## Si2GeSn [P-4m2], -1% [001] uniaxial strain
MACE-MPA-0 (machine-learned potential) results
energy relative to the unstrained cell: 0.478 meV/atom
uniaxial stress, positive in tension: -0.615 GPa

## La4AgHgCu2Sb8 [I-42m], -2% [001] uniaxial strain
DFT-PBE results
remark: doubtful
density of states within about 0.4 eV of the Fermi level: 0.225 states/eV per atom
energy relative to the unstrained cell: 2.081 meV/atom

## TaNb2VO10 [P-4]
DFT-PBEsol results
lattice constant a: 6.841 Å
lattice constant c: 4.053 Å
density: 5.057 g/cm³
mean distance to the nearest neighbour: 1.776 Å
shortest distance from V to its first shell of neighbours: 1.719 Å
longest distance from V to its first shell of neighbours: 1.719 Å

## CuInF2Cl2 [P4mm]
DFT (LDA) results
remark: doubtful
lowest optical phonon at the zone centre (negative if imaginary): 29.63 cm⁻¹

## β′-ZnAg [Pm-3m]
PW91 results
volume: 16 Å³/atom
experiment: volume 15.72 Å³/atom (diffraction)

## GaAlN2 [P3m1], ordering with P3m1 symmetry, 50% of pairs unlike
BLYP results
remark: doubtful: it includes the strain energy of another functional's geometry
energy relative to the P3m1 order with 33% unlike pairs: -0.378 meV/atom

## MoSn2S6 [C2/m], -1% [100] uniaxial strain
rev-vdW-DF2 results
longest distance from Sn to its first shell of neighbours: 2.616 Å
mean transverse strain: 0.341 %

## rock salt columbium carbide [Fm-3m], lattice fixed to that of NbN
MACE-MPA-0 (machine-learned potential) results
bulk modulus: 391 GPa
experiment: unstrained NbC (Fm-3m): bulk modulus 300 GPa (room-temperature experiment of Brown et al. 1966)

## Sr3CoIrO6 [R-3c]
DFT-PBE results
density of states within about 0.4 eV of the Fermi level: 0.471 states/eV per atom
spin polarisation near the Fermi level: -58.87 %
largest spin moment on one atom: 2.616 μB
experiment: ordered moment 3.6 μB (for Co, 4 K, neutron powder diffraction)

## Mg5S4Te [R-3m]
DFT-PBEsol results
lattice constant a: 3.767 Å
lattice constant c: 46.23 Å
density: 3.309 g/cm³
mean distance to the nearest neighbour: 2.645 Å

## InGa2SbAs2 [P3m1]
PET-OMAD-S (machine-learned potential) results
remark: without LO-TO splitting
top optical phonon: 243 cm-1

## NbMoS4 [P-3m1]
r²SCAN+D3(BJ) results
lattice constant a: 3.250 Å
lattice constant c: 24.43 Å
density: 4.714 g/cm³
mean distance to the nearest neighbour: 2.435 Å
shortest distance from S to its first shell of neighbours: 2.418 Å
longest distance from S to its first shell of neighbours: 2.453 Å